Simulation summary

When GaCrV2 (space group F-43m, cubic) is calculated with r²SCAN, the mean linear thermal expansion coefficient at 300 K within the full quasi-harmonic approximation (r2SCAN) is 11.2 10⁻⁶/K and the fraction of the positive contribution to thermal expansion canceled by modes with negative Grüneisen parameters at 300 K (r2SCAN) is 0.00 %. When CaInO2 (space group R-3m) is calculated with r²SCAN, the reflectance difference between polarizations at 633 nm is 17 points and the a* − b* is 6.0. When CdPo (space group F-43m, cubic) is calculated with r²SCAN, the net magnetic moment μ is 0.00 μB/atom. We ran Eliashberg theory (on r2SCAN's linear response, with PBEsol's spin-orbit correction) on Hf3BN2 (space group Immm, orthorhombic) and found that its Sommerfeld constant from r2SCAN with any spin-orbit coupling correction included is 4.26 mJ/(mol K²), its Tc (anisotropic Eliashberg, r2SCAN, any SOC correction included) is 0.9 K, its electron-phonon mass enhancement parameter λ is 0.43, its Tc (isotropic Migdal–Eliashberg) is 0.8 K, its intrinsic London penetration depth from r²SCAN, with any correction for spin-orbit coupling is 45 nm and its clean-limit coherence length (r2SCAN, with any SOC correction) is 897 nm. When MoMgPbSrO6 (space group I-4, tetragonal) is calculated with r²SCAN, the mass density is 6.83 g cm⁻³, the signed distance to the hull of all other phases (positive above) is 64 meV atom⁻¹ and the cohesive energy of the solid is 5.33 eV/atom. When PtNi3Si4 (space group P21/m, monoclinic) is calculated with anisotropic Eliashberg theory in r2SCAN, the superconducting transition temperature from anisotropic Eliashberg theory with the r2SCAN functional is 0.0 K. When the (001) Ti4AgLaBa2O12 surface (space group I4/mmm, tetragonal) is calculated with r²SCAN, the surface formation energy is 1.03 J/m^2. When Ba2CuO3 (space group Cmcm) is calculated with r2SCAN+U, the E_f is -2.22 eV/atom. We ran r²SCAN on the (01-12) CuPd2Sr3 surface (space group P-3m1, trigonal) and found that its surface formation energy is 0.62 J/m^2. We ran r²SCAN on UPdS2 (space group P21/c, monoclinic) and found that its wavenumber of the softest optical phonon is 46 cm-1. We ran r²SCAN on delafossite CuInO2 (space group R-3m) (temperature: 300) and found that its maximum directional lattice thermal conductivity at 300 K from the Boltzmann transport equation with r2SCAN is 37.04 W/m·K, its r2SCAN-BTE orientationally averaged lattice thermal conductivity at 300 K in the isotopically pure limit is 30.79 W/m·K, its fractional four-phonon contribution to the inverse lifetime of heat-carrying phonons at 300 K from Boltzmann transport theory at the r2SCAN level is 9.7 %, its phonon MFP at 50% of cumulative κL at 300 K from the Boltzmann transport equation with r2SCAN is 150.5 nm, its κL along a at 300 K (BTE, r2SCAN) is 26.53 W/m·K and its component of the lattice thermal conductivity tensor along b at 300 K (DFT-r2SCAN, BTE) is 26.53 W/m·K. When the (110) HgBa2Ge surface (space group Fm-3m, cubic) is calculated with r²SCAN, the electron work function is 2.50 eV. When Fe2BaO4 (space group P21, monoclinic) is calculated with r2SCAN+U, the atomic volume is 16.3 Å³/atom. As measured, Fe2BaO4 (Cmc21) has a volume of 15.40 Å³/atom (diffraction). We ran r2SCAN+rVV10 on Bi4Cu2Te (space group R-3m, rhombohedral) and found that its B0 is 45 GPa. We ran r2SCAN+rVV10 on Sc2SiSe (space group I41/amd) and found that its mass density is 4.02 g cm⁻³, its signed distance to the hull of all other phases (positive above) is 55 meV atom⁻¹, its cohesive energy of the solid is 5.33 eV/atom and its density of states at the Fermi energy is 0.16 per eV per atom. When Ti3O5 (space group C2/m) is calculated with r2SCAN+U with the gap of HSE06, with independent particles, the extinction coefficient k of the film at 365 nm is 0.21 and the n_film(365 nm) is 2.24. When AgCa2N (space group Cmcm, orthorhombic) is calculated with GGA-PBEsol, the E_f is -0.66 eV/atom. When TiZr2Lu5N8 (space group P-3m1, trigonal) is calculated with r²SCAN, the B0 is 210 GPa. We ran r2SCAN+rVV10 on LiBeSb (space group P63mc) and found that its modulus of elasticity in shear is 52 GPa and its Young's modulus (Y) is 120 GPa. We ran DD-r2SCANH on rock salt MgS and found that its calculated band gap is 4.68 eV. We ran the Boltzmann equation for a metal (on r2SCAN's electron-phonon coupling, with PBEsol's spin-orbit correction) on Co2CuTe4 (space group Fd-3m, cubic) (spin-orbit: if heavy) and found that its phonon contribution to the electrical resistivity at 300 K at the r2SCAN level, with any spin-orbit coupling (SOC) correction included is 52.07 μΩ-cm, its phonon-limited resistivity at 300 K along the most conductive direction (r2SCAN, with any spin-orbit correction) is 52.07 μΩ-cm, its resistivity anisotropy ρ_max/ρ_min (r2SCAN, with any spin-orbit correction) is 1.00, its electron mean free path λ at 300 K (r2SCAN, with any SOC correction) is 5.8 nm, its τ_Drude(300 K) is 13.0 fs and its line resistivity at 8 nm linewidth and 300 K (square cross-section, r2SCAN with any spin-orbit coupling correction) is 84.9 μΩ-cm. We ran r²SCAN on LiMo3N4 (space group P63/mmc) and found that its atomic volume is 9.7 Å³/atom. We ran HSE on BeZn2HgSe4 (space group I-42m, tetragonal) and found that its calculated lowest direct bandgap is 2.13 eV and its calculated fundamental gap including spin–orbit effects is 2.00 eV. We ran r²SCAN on BeVZr3B7 (space group P3m1, trigonal) and found that its mass density is 5.74 g cm⁻³, its signed distance to the hull of all other phases (positive above) is 57 meV atom⁻¹, its cohesive energy of the solid is 6.64 eV/atom and its density of states at the Fermi energy is 0.11 per eV per atom.